crystal & symmetry & system & expt. & method & volume per atom [Å³ per atom] \\
\hline
zinc oxide (ZnO) & #216 & -1.5% biaxial strain parallel to (111) & unstrained ZnO (P63mc): volume = 11.80 Å³/atom (diffraction) & r²SCAN & 11.6 \\
La3Pt3Sb4 & I-43d & - & - & GGA-PBEsol & 24.4 \\
yavapaiite-type BaGeO₈P₂ & #12 & uniaxially strained by -1% along [100] & unstrained BaGeO8P2 (C2/m): volume = 12.95 Å³/atom (293 K, diffraction) & GGA-PBEsol & 13.0 \\
ordered Mg₀.₅Zn₀.₅F₂ & #113 & - & - & GGA-PBE & 11.8 \\